Simulation summary

- ZrSi₃Ge₄ (Pmm2): DFT (PBE) (remark: doubtful: it includes the strain energy of another functional's geometry) formation energy per atom 0.22 eV atom⁻¹
- vacancy-ordered double perovskite Cs2SnCl6 (Fm-3m): WC atomic volume 31.2 Å3/atom [measured: volume = 30.78 Å³/atom (diffraction)]
- Fe3SSe2 (P4/nmm), +1.6% biaxial strain in the (001) plane: rev-vdW-DF2 magnetization M 0.00 μB/atom
- Si5C4Ge (R3m): SevenNet-l3i5 (machine-learned potential) (remark: doubtful: it includes the strain energy of another functional's geometry) formation energy per atom -0.04 eV atom⁻¹
- Ba2TiSnO6 (Fm-3m), at 6 GPa: r2SCAN meta-GGA atomic volume 13.0 Å3/atom
- HfNbO4 (P-4m2), +1.2% uniaxial strain along [001]: DFT (PBEsol) lattice parameter a 3.538 Å, unit-cell parameter c 5.098 Å, ρ 8.727 g cm⁻³, mean nearest-neighbour distance 2.043 Å, smallest first-neighbour distance of oxygen 2.033 Å, maximum first-shell bond length around oxygen 2.590 Å
- NbTaNa₂O₆ (R3̄): MACE-MPA-0+D3(BJ) (machine-learned potential) elastic stiffness constant C11 264.3 GPa, elastic stiffness constant C12 84.56 GPa, elastic stiffness constant C13 87.12 GPa, elastic stiffness constant C33 235.1 GPa, elastic stiffness constant C44 -0.10 GPa
- δ-hafnium(III) nitride, lattice fixed to that of HfC: vdW-DF-cx calculated energy gap 0.00 eV [measured: unstrained HfN (Fm-3m): band gap = 0 eV (a metal, no gap)]
- PtCo₂Fe (C2/m): DFT (PBEsol) avg. NN distance at the Pt site (14 neighbors) 2.687 Å
- Fe₂LiNaP₂ (P4mm), (001)-plane biaxial strain: +0.5%: PET-MAD-S 1.6 (machine-learned potential) energy difference ΔE with respect to the unstrained lattice 0.378 meV atom⁻¹, mean biaxial stress (tension positive) 0.812 GPa
- Zr₂NbCN₂ (P3m1): DFT (PBEsol) density of states within about 0.2 eV of the Fermi energy 0.331 states/eV per atom
- CrLiNa₂O₃ (P4₂/mnm): r2SCAN meta-GGA magnetization M 0.00 μB/atom
- NbTaO₅ (P2/m), (100)-plane biaxial strain: -1%: DFT (PBEsol) atomic volume 12.1 Å3/atom
- PtPd2Co3Si3 (Amm2): revTPSS density of states within about 0.2 eV of the Fermi energy 0.790 states/eV per atom, spin polarization around the Fermi energy -54.46 %, largest atomic spin magnetic moment 0.779 μ_B
- Ti₃ZrSi₃Ge (Pm), (001)-plane biaxial strain: +3.6%: r2SCAN meta-GGA lattice parameter a 5.307 Å, cell length b 3.788 Å, unit-cell parameter c 7.088 Å, ρ 4.926 g cm⁻³, mean nearest-neighbour distance 2.576 Å, smallest first-neighbour distance of titanium 2.597 Å
- CoIr₂Ru₂ (R3m), +4.5% strain along [0001], no Poisson relaxation: BLYP calculated energy gap 0.00 eV
- Al₂In₃Sb₅ (Imm2): DFT-LDA calculated direct gap Eg,dir 0.250 eV
- MgZnO2 (R3m), +2.4% biaxial strain in the (0001) plane: DFT (PBEsol) lattice parameter a 3.312 Å, unit-cell parameter c 15.43 Å, ρ 4.136 g cm⁻³, mean nearest-neighbour distance 1.982 Å, smallest first-neighbour distance of magnesium 1.986 Å, maximum first-shell bond length around magnesium 1.993 Å
- ZrPbSi2Ge4 (Pm): DFT-LDA (remark: doubtful: it includes the strain energy of another functional's geometry) formation energy per atom 0.06 eV atom⁻¹
- PtTiSi₂ (P2₁/m), (001)-plane biaxial strain: +1.5%: WC atomic volume 15.8 Å3/atom
- YFe2 (P63/mmc), no spin: WC (remark: doubtful: it includes the strain energy of another functional's geometry) E − EFM (reference started ferromagnetic) 137.0 meV per Fe atom
- Pt₃Fe (P4/mmm), ε_[001] = +1.6%, uniaxial: r2SCAN meta-GGA magnetization M 0.00 μB/atom [measured: unstrained Pt3Fe (disordered, Fm-3m): saturation moment per atom = 1 μB (disordered by plastic deformation, 24.9 at.% Fe)]
- Sn₂PO₄Cl (Ama2): DFT (PBEsol) lattice parameter a 13.08 Å, cell length b 8.892 Å, unit-cell parameter c 4.753 Å, ρ 4.421 g cm⁻³, mean nearest-neighbour distance 1.886 Å, smallest first-neighbour distance of oxygen 1.538 Å [measured: a = 13.52, b = 8.673, c = 4.74 Å (diffraction, on the paper's own axes)]
- rutile (titanium(IV) oxide), +1.5% shear deformation between [100] and [001]: mBJ calculated energy gap 2.73 eV [measured: unstrained TiO2 (rutile, P42/mnm): band gap = 3.0 eV (direct)]